DFT results

Crystal  Symmetry  Case  Functional  Cell volume per atom [Å³/atom]  measured
Ba3Sb2O8  R-3m  -  LDA  16.6  -
rhombohedral GaAl2B2Sb5  R3m  [0001] axis strained uniaxially by -0.5%  PBEsol  24.2  -
orthorhombic ordered Mg0.75Zn0.25O  Pmmm  -  PET-MAD-S 1.6 (machine-learned potential)  9.4  -
tetragonal Mg2AgPtSb2  P-4m2  -  PET-OMAD-S (machine-learned potential)  21.6  -
Sr3Ca3Pt3Ag2Au  C2  -1.2% biaxial strain in the (100) plane  N12  25.4  -
rhombohedral potassium niobate  -  (10-10) biaxial strain, ε = +0.5%  PET-OMat-S (machine-learned potential)  13.7  unstrained KNbO3 (P4mm): volume = 12.98 Å³/atom (diffraction)
cubic ScCdPt4  F-43m  -  HSE06  17.3  -
monoclinic CsKLi2ZrSe4  P2  -  PET-OMAD-S (machine-learned potential)  29.7  -
trigonal Ga6Se5S  P3m1  -  MACE-MPA-0+D3(BJ) (machine-learned potential)  24.2  -
rhombohedral Hg3Zn2Se2Te3  R3m  -  HSE06  30.4  -
InAl4As2P3  R3m  -  r2SCAN+SOC  22.5  -
hexagonal Te2Se  P63mc  -  HSE06+D3  29.8  -
monoclinic NbWGe2Si2  C2/m  -  HSE06  14.7  -
cubic Co3NiSi8  Pm-3m  -  optB88-vdW  13.0  -
Ba2AgAuSb2  P-6m2  -  PET-OMat-S (machine-learned potential)  32.3  -
MgHgSe2  P-4m2  -  r2SCAN+SOC  27.7  -
tetragonal Fe2AlSi  P4/mmm  (100) biaxial strain, ε = -1.2%  MACE-MPA-0 (machine-learned potential)  10.7  -
ZnAlBO4  I-4  -  vdW-DF3-opt1  10.2  -
Al4NAs2Sb  I-42m  at 0.5 GPa  r2SCAN  20.0  -
tetragonal AgHg2BTe4  I-4  -  r2SCAN  29.7  -
RbCsZn2As2  P-3m1  -  PET-MAD-S 1.6 (machine-learned potential)  29.5  -
trigonal lanthanum sulfide  P-3m1  -  OFR2  25.8  La2S3 (Pnma): volume = 25.78 Å³/atom (diffraction)
tetragonal ordered HgS0.4Te0.6  I-4m2  -  r2SCAN  31.5  -
CsCl-type LaIn  -  -  SCAN  30.9  -